DFT results

| compound | symmetry | case | functional | remark | result | expt. |
|---|---|---|---|---|---|---|
| AlInGa4N6 | Cm | +1.5% shear strain between [100] and [010] | GFN1-xTB (tight binding) | - | ΔE vs. the undeformed cell 0.459 meV per atom; σ_shear 0.730 GPa | - |
| Hg3ZnTe4 | P-4m2 | +1.2% biaxial strain in the (001) plane | PET-OMAD-S (machine-learned potential) | - | frequency of the lowest Γ-point optical mode (negative values denote imaginary frequencies) 14.21 cm⁻¹ | - |
| InO3Sc | P3m1, trigonal | on the lattice of LuScO3 | WC | - | electron band mass 0.35 mₑ | - |
| Ba2O6ScTa | Pmm2, orthorhombic | - | PBEsol | doubtful | reciprocal of the direction-averaged inverse hole effective mass 1.635 mₑ | - |
| MoNbPt2 | Pm, monoclinic | +2% biaxial strain in the (001) plane, other dimensions held | r²SCAN | - | average nearest-neighbour interatomic distance 2.784 Å; smallest first-neighbour distance of niobium 2.721 Å; longest Nb–X distance (X = first-shell neighbor) 2.965 Å | - |
| ZrPN3 | Amm2 | on the lattice of TiPN3 | GLLB-SC | - | theoretical band gap 2.38 eV | - |
| ordered ZnS0.5Se0.5 | P-4m2, tetragonal | -0.5% uniaxial strain along [100] | Stillinger-Weber (force field) | without LO-TO splitting | highest phonon wavenumber at q = 0 (without LO–TO splitting) 442 cm⁻¹ | - |
| AuCuSn | I4/mmm, tetragonal | - | PBE | - | lattice parameter a 4.169 Å; lattice parameter c 12.96 Å; mass density 11.19 g/cc; average nearest-neighbour interatomic distance 2.714 Å; smallest first-neighbour distance of copper 2.682 Å; longest Cu–X distance (X = first-shell neighbor) 2.948 Å | - |
| ordered Mg0.5Hg0.5S | R3m, rhombohedral | - | GW (G₀W₀@PBE) | - | theoretical band gap 1.50 eV | - |
| MoTe2 | - | 2D sheet | LDA | - | reciprocal of the direction-averaged inverse hole effective mass 0.657 mₑ | - |
| Ca2ZnF6 | Immm | - | PBEsol | doubtful | reciprocal of the direction-averaged inverse hole effective mass 4.253 mₑ | - |
| Li3LaPSb | P3m1 | - | SevenNet-0 (machine-learned potential) | - | mean atomic volume 20.6 Å3/atom | - |
| O4Tl5V | Pmn21, orthorhombic | - | PBE+U | - | mean atomic volume 25.8 Å3/atom | - |
| Ag3KSe2 | C2/m, monoclinic | +1.6% biaxial strain in the (010) plane | PBEsol | - | ΔE vs. the undeformed cell 2.143 meV per atom; mean in-plane normal stress in the tension-positive convention 0.921 GPa | - |
| GeNi6Si2 | P-6, hexagonal | - | PET-OMat-S (machine-learned potential) | - | frequency of the lowest Γ-point optical mode (negative values denote imaginary frequencies) 100.7 cm⁻¹ | - |
| BaO6SnSrTi | F-43m, cubic | -4.5% biaxial strain in the (001) plane, other dimensions held | PET-MAD-S 1.6 (machine-learned potential) | - | ΔE vs. the undeformed cell 77.92 meV per atom; mean in-plane normal stress in the tension-positive convention -24.12 GPa | - |
| AsGa | - | - | Tersoff (force field) | - | mean atomic volume 22.6 Å3/atom | volume 22.59 Å³/atom (diffraction) |
| κ-Mo4NiZr9 | - | - | PBE | - | mean atomic volume 20.2 Å3/atom | - |
| Cr2O14Sr5V3 | P1, triclinic | - | r²SCAN | - | largest local magnetic moment (spin contribution) 2.880 Bohr magnetons | - |
| AsGa3N4 | P3m1, trigonal | - | GFN1-xTB (tight binding) | - | mean atomic volume 13.4 Å3/atom | - |
| W3MoS4Se4 | Pm | - | PET-MAD-S 1.6+D3(BJ) (machine-learned potential) | - | mean atomic volume 19.3 Å3/atom | - |
| double perovskite Ba2LiO6Os | - | +1.5% biaxial strain in the (111) plane | PET-OMat-S (machine-learned potential) | - | mean atomic volume 14.1 Å3/atom | unstrained Ba2LiO6Os (Fm-3m): volume 13.31 Å³/atom (diffraction) |
| Zr2TiVSi4 | Pmm2 | at 3 GPa | PBEsol | - | mean atomic volume 15.5 Å3/atom | - |
| Co6LiPb4 | R-3m, rhombohedral | - | PBE | - | magnetic moment per atom 0.00 μ_B/atom | - |